DFT results

PET-OMat-S (machine-learned potential) predicts that CsPbBr2I [Imma, orthorhombic] (C2/m order) has an atomic volume of 46 A^3/atom.

r²SCAN predicts that the sodium magnesium aluminum selenide NaMgAlSe3 [C2/c, monoclinic] has an atomic volume of 24 A^3/atom.

GGA-PBE predicts that MgZn5O6 [P-3m1] (-2% uniaxial strain along [11-20]) has an atomic volume of 10 A^3/atom.

MACE-MPA-0+D3(BJ) (machine-learned potential) gives the lithium tantalum niobium oxide Li2TaNbO6 [R3, rhombohedral] (at 3 GPa) an atomic volume of 10 A^3/atom.

PBE+U predicts that the potassium chromium vanadium fluoride K2CrVF10 [Pmc2_1, orthorhombic] has an atomic volume of 16 A^3/atom.

GGA-PBEsol predicts that the hafnium titanium nitride Hf2Ti3N5 [R-3m, rhombohedral] (+1.6% uniaxial strain along [0001]) has an atomic volume of 10 A^3/atom.

GGA-PBE predicts that SrSnZr2O6 [P4/mmm] has an atomic volume of 15 A^3/atom.

MACE-MPA-0 (machine-learned potential) gives WTiV2O8 [P2/m] (+1.5% uniaxial strain along [001]) an atomic volume of 11 A^3/atom.

PBE+D3(BJ) gives NbSe2 (niobium diselenide) [P6_3/mmc, hexagonal] an atomic volume of 21 A^3/atom. In experiments on it, the volume is 21.44 Å³/atom (diffraction).

PBE+D3(BJ) predicts that T′-lanthanum cuprate has an atomic volume of 14 A^3/atom. When La2CuO4 (Cmce) is measured, the volume is 13.63 Å³/atom (diffraction).

PET-OMat-S (machine-learned potential) predicts that FeCoPd2 intermetallic [F-43m, cubic] has an atomic volume of 14 A^3/atom.

GGA-PBEsol gives WS2 (tungsten disulfide) [P2_1/c, monoclinic] (-2% uniaxial strain along [001]) an atomic volume of 17 A^3/atom. In experiments on unstrained WS2 (R3m), the volume is 17.74 Å³/atom (diffraction).

r²SCAN predicts that tetragonal yttrium niobate (at 5 GPa) has an atomic volume of 12 A^3/atom. When YNbO4 (C2/c) at ambient pressure is measured, the volume is 12.36 Å³/atom (diffraction).

GGA-PBEsol predicts that the barium iron lead oxide BaFe2PbO6 [P4/mmm, tetragonal] (-0.8% biaxial strain in the (001) plane) has an atomic volume of 11 A^3/atom.

GGA-PBE predicts that CaWO4 [I41/amd] has an atomic volume of 16 A^3/atom. Measurements on CaWO4 (I41/a) find a volume of 13.04 Å³/atom (298 K, diffraction).

rSCAN predicts that Mg2PI [P3m1, trigonal] has an atomic volume of 31 A^3/atom.

GGA-PBE gives the barium aluminum lead oxide BaAl2PbO6 [R32, rhombohedral] (at 4.5 GPa) an atomic volume of 11 A^3/atom.

PBE+U gives GdIr3Ga7 [R-3c] an atomic volume of 17 A^3/atom.

MACE-MPA-0 (machine-learned potential) predicts that the zirconium titanium molybdenum silicide ZrTi3Mo4Si8 [C2, monoclinic] (remark: doubtful: it relaxed to a cell whose proportions differ from the given one's by over 8%) has an atomic volume of 16 A^3/atom.

r2SCAN+D4 gives MgCu2SiS4 [Pmn2_1, orthorhombic] an atomic volume of 18 A^3/atom. As measured, it has a volume of 18.83 Å³/atom (293 K, diffraction).

GGA-PBEsol predicts that Ga3N2P [P6_3mc, hexagonal] (at 1.5 GPa) has an atomic volume of 14 A^3/atom.

GGA-PBE predicts that Y3TlZnP4 [P-43m] (+1.6% uniaxial strain along [111]) has an atomic volume of 30 A^3/atom.

GGA-PBEsol predicts that α-ytterbium dihydride (+2% uniaxial strain along [100]) has an atomic volume of 11 A^3/atom. When unstrained YbH2 (Pnma) is measured, the volume is 11.84 Å³/atom (diffraction).

PET-OMat-S (machine-learned potential) predicts that AgCuS (silver copper sulfide) [Cmcm, orthorhombic] has an atomic volume of 19 A^3/atom. In experiments on AgCuS (Cmcm), the volume is 18.00 Å³/atom (diffraction).

MACE-MPA-0 (machine-learned potential) predicts that Zn7S6Se [Imm2, orthorhombic] has an atomic volume of 21 A^3/atom.

MACE-MPA-0 (machine-learned potential) predicts that MgZn intermetallic [P6_3/mmc, hexagonal] (+1.2% uniaxial strain along [0001]) has an atomic volume of 18 A^3/atom.

SevenNet-0 (machine-learned potential) predicts that the titanium niobium tantalum oxide TiNb2TaO8 [Pm, monoclinic] has an atomic volume of 12 A^3/atom.

SevenNet-l3i5 (machine-learned potential) predicts that PdNi intermetallic [R-3m, rhombohedral] has an atomic volume of 13 A^3/atom.

GGA-PBE predicts that NbTi3Si2Ge2 [Pm, monoclinic] has an atomic volume of 16 A^3/atom.

GGA-PBE predicts that PdTe2 (palladium ditelluride) [P-3m1, trigonal] (-2% biaxial strain in the (0001) plane) has an atomic volume of 26 A^3/atom. Experiment gives unstrained PdTe2 (P-3m1) a volume of 23.90 Å³/atom (113 K, diffraction).

GGA-PBE predicts that Pd [Fm-3m] has an atomic volume of 15 A^3/atom. In experiments on Pd (Fm-3m), the volume is 14.75 Å³/atom (diffraction).

r²SCAN predicts that Ga2AlAsSb2 [P3m1, trigonal] (+1% biaxial strain in the (0001) plane) has an atomic volume of 27 A^3/atom.